Simulation summary

Compound & Space group & Method & Remark & ω$_{max}$(Γ) [cm^-1] & experiment \\
\hline
C40 tantalum disilicide & P6$_{2}$22 & r²SCAN & without LO-TO splitting & 412 & - \\
rubidium lithium oxide (RbLiO) & Pnma & r²SCAN & without LO-TO splitting & 685 & - \\
GeSi$_{64}$ & P$\bar{4}$3m & r²SCAN & without LO-TO splitting & 504 & - \\
platinum chromium oxide (Pt$_{3}$CrO$_{8}$) & P6$_{3}$mc & r²SCAN & without LO-TO splitting & 630 & - \\
potassium bismuth selenide (K$_{3}$BiSe$_{3}$) & P2$_{1}$3 & r²SCAN+rVV10 & without LO-TO splitting & 199 & - \\
double perovskite Gd$_{2}$MgIrO$_{6}$ & - & PBEsol+U & without LO-TO splitting & 676 & - \\
9R-BaRuO3 & R-3m & PBEsol+U & without LO-TO splitting & 674 & highest zone-centre phonon 625 cm⁻¹ (9-layer polytype, single crystal, 300 K, Raman scattering) \\
ordered Zr$_{0.5}$Ti$_{0.5}$S$_{3}$ & Pm & r²SCAN+rVV10 & without LO-TO splitting & 573 & - \\
lead(IV) sulfide & Pnnm & r²SCAN+rVV10 & has imaginary modes; without LO-TO splitting & 490 & - \\
platinum gold fluoride (PtAu$_{2}$F$_{8}$) & P$\bar{1}$ & r²SCAN+rVV10 & without LO-TO splitting & 584 & - \\
lutetium yttrium oxide (LuY$_{3}$O$_{6}$) & C2 & r²SCAN & without LO-TO splitting & 598 & - \\
mackinawite (FeS) & P4/nmm & r²SCAN+rVV10 & without LO-TO splitting & 353 & - \\
Mn$_{2}$Fe(PO$_{4}$)$_{3}$ & C2/c & r²SCAN+U & without LO-TO splitting & 1210 & - \\
Ba$_{3}$In$_{2}$TeO$_{9}$ & P$\bar{3}$m1 & r²SCAN & has imaginary modes; without LO-TO splitting & 752 & - \\
magnesium indium molybdenum oxide (Mg$_{2}$InMoO$_{6}$) & P1 & r²SCAN+U & without LO-TO splitting & 753 & - \\
AsI3 & R-3 & r²SCAN+rVV10 & without LO-TO splitting & 203 & highest zone-centre phonon 216 cm⁻¹ (solid-state vibrational spectra) \\